Simulation summary

At the r2SCAN, averaged at 300 K level, rhombohedral InBO₂ in R3̄c shows an average hole effective mass of 1.17 m0.

At the r2SCAN, averaged at 300 K level, AgP8I in P21/m shows an average hole effective mass of 0.34 m0.

According to r2SCAN, averaged at 300 K, cubic strontium metasilicate in Pm3̄m has an average hole effective mass of 1.58 m0.

According to a calculation of effective masses (r2SCAN on HSE06+D3's structure, without spin-orbit coupling), hexagonal tungsten disulfide in P6₃/mmc has an average hole effective mass of 0.58 m0, a m*_DOS,e of 1.56 m0, an electron effective mass in the lightest direction of 0.44 m0, an electron effective mass in the heaviest direction of 0.51 m0, an energy separation to the next conduction band at the CBM of 1.07 eV and a hole density-of-states effective mass of 0.59 m0. Experiment gives WS2 (single-layer 2H, P63/mmc) a hole mass of 0.45 m_e (monolayer, doped, 85 K, ARPES).

At the r2SCAN, averaged at 300 K level, orthorhombic Rb₂P₃ in Fmmm shows an average hole effective mass of 0.906 m0.

At the r2SCAN+rVV10, averaged at 300 K level, rhombohedral Ca₂NI in R3̄m shows an average hole effective mass of 3.518 m0.

According to r2SCAN+rVV10, averaged at 300 K, Mg2SbI in P-3m1 has an average hole effective mass of 0.853 m0.

According to r2SCAN, averaged at 300 K, BaBi2Nb2O9 in I4/mmm has an average hole effective mass of 2.73 m0.